DFT results

Calculations on Ta2VO6 (space group P42/mnm) with DFT-PBEsol yield an E_form of -2.69 eV per atom.

In the lab, Sr2PbO4 (Pbam) shows a formation enthalpy of -1565 kJ/mol (powder, 298.15 K, isoperibol solution calorimetry in 6M HCl). With r2SCAN+rVV10, we obtain for strontium orthoplumbate (space group Pbam) an E_form of -2.34 eV per atom.

With r2SCAN+U, we obtain for Ti3VO8 (space group C222) an E_form of -2.98 eV per atom.

With r2SCAN+rVV10, we obtain for Ca2MgSb2 (space group Pnma) an E_form of -1.06 eV per atom.

With r2SCAN+U+rVV10, we obtain for CuZn(OH)3Cl (space group P21/m) an E_form of -1.18 eV per atom.

With r2SCAN+rVV10, we obtain for NaNbSe2 (space group P63/mmc) an E_form of -1.20 eV per atom.

With DFT-r2SCAN, we obtain for Ta2NiGe (space group P21/m) an E_form of -0.35 eV per atom.

With DFT-r2SCAN, we obtain for GdThTe6 (space group Amm2) an E_form of -1.10 eV per atom.

Calculations on ScTi2Pb (space group Cmcm) with DFT-r2SCAN yield an E_form of -0.33 eV per atom.

With r2SCAN+U, we obtain for Fe2BP3O12 (space group P63/m) an E_form of -2.33 eV per atom.

With r2SCAN+rVV10, we obtain for ordered ZnTe0.75Se0.25 (space group I-42m) an E_form of -0.59 eV per atom.

Calculations on Lu24Cu7TiO48 (space group P1) with r2SCAN+U yield an E_form of -3.19 eV per atom.

With DFT-r2SCAN, we obtain for U3Ni3Sn4 (space group I-43d) an E_form of -0.36 eV per atom.

Calculations on KCdAs (space group P63/mmc) with DFT-r2SCAN yield an E_form of -0.55 eV per atom.

Calculations on Sr23CaHf4O32 (space group Cmmm) with r2SCAN0 yield an E_form of -3.18 eV per atom.

With DFT-r2SCAN, we obtain for TlAsSe2 (space group P21/c) an E_form of -0.29 eV per atom.

With DFT-r2SCAN, we obtain for Ag7CoCr8Zr8S32 (space group Fmm2) an E_form of -1.19 eV per atom.

With DFT-r2SCAN, we obtain for Rh13Cu3 (space group Amm2) an E_form of 0.05 eV per atom.

With DFT-r2SCAN, we obtain for Dy3Hg5Tl (space group P63/mcm) an E_form of -0.48 eV per atom.

With DFT-r2SCAN, we obtain for Lu2PtSi2 (space group C2/m) an E_form of -1.09 eV per atom.

Calculations on TiBe12 (space group I4/mmm) with DFT-r2SCAN yield an E_form of -0.16 eV per atom.

Calculations on rubidium tellurite (space group C2/m) with DFT-HSE06 yield an E_form of -1.46 eV per atom.

With r2SCAN+rVV10, we obtain for Ca4As2Te (space group I-42d) an E_form of -1.55 eV per atom.

Calculations on SrRhBi2 (space group Immm) with r2SCAN+rVV10 yield an E_form of -0.57 eV per atom.